Calculations on Cr3Si-type Nb3Sb with r²SCAN yield a theoretical density of 9.03 g/cm3, an energy relative to the most stable decomposition products of -157 meV atom⁻¹, a cohesive energy of 5.82 eV/atom and a density of states at the Fermi level of 0.33 per eV per atom. Experiment gives it a density of 8.83 g/cm³ (β-W).
With HSE06, we obtain for SrO2 (Pa-3) an atomic volume of 16 Å³/atom. In experiments on SrO2 (I4/mmm), the volume is 13.76 Å³/atom (diffraction).
With r²SCAN, we obtain for Cs3SnF5 (Cm) a theoretical density of 4.65 g/cm3, an energy relative to the most stable decomposition products of 10 meV atom⁻¹ and a cohesive energy of 3.85 eV/atom.
With PBE, we obtain for Sc2Ti4Cu3 (I4/mmm) a net spin moment of 0.0 μB per atom.
With mBJ, we obtain for CaAl2Si2-type BaCd2As2 a calculated offset of the smallest direct gap above E_g from the modified Becke–Johnson (mBJ) potential of 0.06 eV.
Calculations on MnNb2TeS3 (Cc) with r2SCAN+rVV10 yield an atomic volume of 20 Å³/atom.
With PBE, we obtain for HgAu2I4 (I41/a) a formation energy of -0.2 eV/atom.
Calculations on Mg5CdS6 (R3) with r2SCANh yield an atomic volume of 23 Å³/atom.
With r²SCAN, we obtain for HfOSe (P4/nmm) a calculated direct band gap of 2.02 eV.
Calculations on CsCu3O2 (P63/mmc) with HSE06 yield a calculated direct band gap of 2.55 eV.
With r²SCAN, we obtain for VMn2Co3As3 (Amm2) a maximum on-site magnetic moment of 3.75 Bohr magnetons, a magnetisation μ_0M of 0.00 T, an absolute DOS spin polarization at E_F of 0.0 % and an energy of the lowest non-ferromagnetic order relative to the ferromagnetic state of -9 meV per magnetic atom.
Calculations on Ta2MoRh (Fm-3m) with PBE yield a formation energy of -0.3 eV/atom.
With r²SCAN, we obtain for PaOF3 (Cc) an electronic part of the relative permittivity at the r²SCAN level of 3.88.
Calculations on CsLiGa2Br6 (R3) with r2SCAN+rVV10 yield an atomic volume of 35 Å³/atom.
Calculations on GaCl (Fm-3m) with PBE yield a net spin moment of 0.0 μB per atom.
Calculations on Tl4HgSeS2 (Ibam) with r2SCAN+rVV10 yield an atomic volume of 27 Å³/atom.
With r²SCAN, we obtain for Be3Ti5Ta2N9 (R3m) an atomic volume of 9 Å³/atom.
Calculations on Mn4Nb2O13 (C2/m) with r²SCAN yield a maximum on-site magnetic moment of 2.40 Bohr magnetons, a magnetisation μ_0M of 0.00 T and an energy of the lowest non-ferromagnetic order relative to the ferromagnetic state of -11 meV per magnetic atom.
Calculations on OsPS (P21/c) with r²SCAN yield a calculated band gap E_g of 1.6 eV.
Calculations on BaIBr (Pnma) with HSE06 yield a formation energy of -2.3 eV/atom.
Calculations on MnAlSi (P3112) (no spin) with PBE yield a theoretical density of 4.97 g/cm3 and a cohesive energy of 4.33 eV/atom.
Calculations on BaCd (Pm-3m) with r²SCAN yield a formation energy of -0.3 eV/atom.
Calculations on MgMnVTe3 (P-6m2) (double counting: following, kelvin: 600) with PBEsol+DMFT at 600 K yield a magnetic-ion share of the DOS at whichever edge of that gap has the smaller share of 36 %.
Calculations on La3CdAlS7 (P63) with r2SCANh yield a calculated band gap E_g of 3.4 eV.